Calculated properties

mBJ predicts that ZrTiO4 in I-4m2 has a calculated band gap of 3.13 eV. When ZrTiO4 (alloy, Pbcn) is measured, the band gap is 3.65 eV (diffuse reflectance at room temperature).

LDA predicts that an isolated sheet of rhombohedral Sb2STe2 in R3m (1 layer) has a calculated band gap of 0.84 eV.

PBEsol gives the (110) surface plane of tetragonal InAlN2 in I-42d (5.0 Å film) a calculated band gap of 0.70 eV. As measured, Al0.5In0.5N (alloy, wurtzite, P63mc) has an optical gap of 2.56 eV (film, sputtered on sapphire, degenerate n-type 10^20-10^21 cm-3, Burstein-Moss shifted).

HSE06 predicts that the (010) surface plane of monoclinic Al4PAsSb2 in Cm (10.4 Å film) has a calculated band gap of 1.14 eV.

HSE06@PBE predicts that cubic Al4SbAs3 in P-43m has a calculated band gap of 1.34 eV.

PBE+D3(BJ) gives rhombohedral BiInSe3 in R3m a calculated band gap of 0.65 eV. Experiment gives BiInSe3 (alloy, R-3m) a band gap of 0.85 eV (film, optical).

LDA gives an isolated sheet of 2H-molybdenum(IV) telluride (2 layers) a calculated band gap of 0.94 eV. Measurements on MoTe2 (P63/mmc) find an optical gap of 1.19 eV (film, 1 layer, 2 K, photoluminescence).

PBEsol gives monoclinic Ga6PN5 in Cm a calculated band gap of 0.94 eV.

PBEsol predicts that the (11-20) surface plane of rhombohedral MgSnAs2 in R3m (4.3 Å film) has a calculated band gap of 1.24 eV.

HSE06@PBE gives B1 sodium bromide a calculated band gap of 5.31 eV. In experiments on NaBr (Fm-3m), the band gap is 7.5 eV (rock-salt, approximate).

PBE0@PBE predicts that the (001) surface of zabuyelite (Li2CO3) in C2/c (5.8 Å film) has a calculated band gap of 7.37 eV. Experimentally, bulk Li2CO3 (C2/c) has an optical gap of 7.5 eV (roughly, between 7.1 and 7.6 eV by the onset's assumed shape, at 295 K, by reflection electron energy loss spectroscopy).

PBE predicts that the (010) surface plane of diaspore-type ScHO2 (6.5 Å film) has a calculated band gap of 4.25 eV.

RPBE+D3 gives a sheet of Sb4SeTe5 in P2/m (3 layers) a calculated band gap of 0.39 eV.

HSE06 gives rhombohedral SnSiC2 in R3m a calculated band gap of 1.70 eV.

RPBE gives the (110) surface of zinc-blende FeN in F-43m (16.2 Å film) (remark: doubtful) a calculated band gap of 0.00 eV.

HSEsol predicts that zinc-blende SiGe in F-43m has a calculated band gap of 1.10 eV. As measured, Si0.5Ge0.5 (alloy, amorphous) has an optical gap of 1.43 eV (film, hydrogenated a-Si,Ge:H, about 50 at.% Ge, magnetron sputtered, Tauc plot).

r²SCAN gives orthorhombic TiRuNb2O8 in C222 a calculated band gap of 0.00 eV.

PBEsol predicts that the (100) surface plane of tetragonal LaNi2SnSi in I4mm (4.3 Å film) has a calculated band gap of 0.00 eV.

r²SCAN+rVV10 gives In2PSb in P3m1 a calculated band gap of 0.00 eV.

LDA predicts that rhombohedral GeBi2Se4 in R3m has a calculated band gap of 0.33 eV.

HSE03 gives monoclinic SnGe2Se3 in Cm (remark: doubtful: the gap is so narrow that the bands may be crossed or inverted) a calculated band gap of 0.13 eV.

HSE06@PBE gives BN in P-6m2 a calculated band gap of 5.68 eV. Experiment gives it an optical gap of 6.04 eV (deep-UV cryogenic micro-photoluminescence of the exciton).

PBE gives the (11-20) surface plane of rhombohedral Al2CS in R3m (6.9 Å film) a calculated band gap of 1.13 eV.

PBE+D3 predicts that the (010) surface plane of orthorhombic Be3ZnO4 in Amm2 (6.8 Å film) has a calculated band gap of 0.49 eV.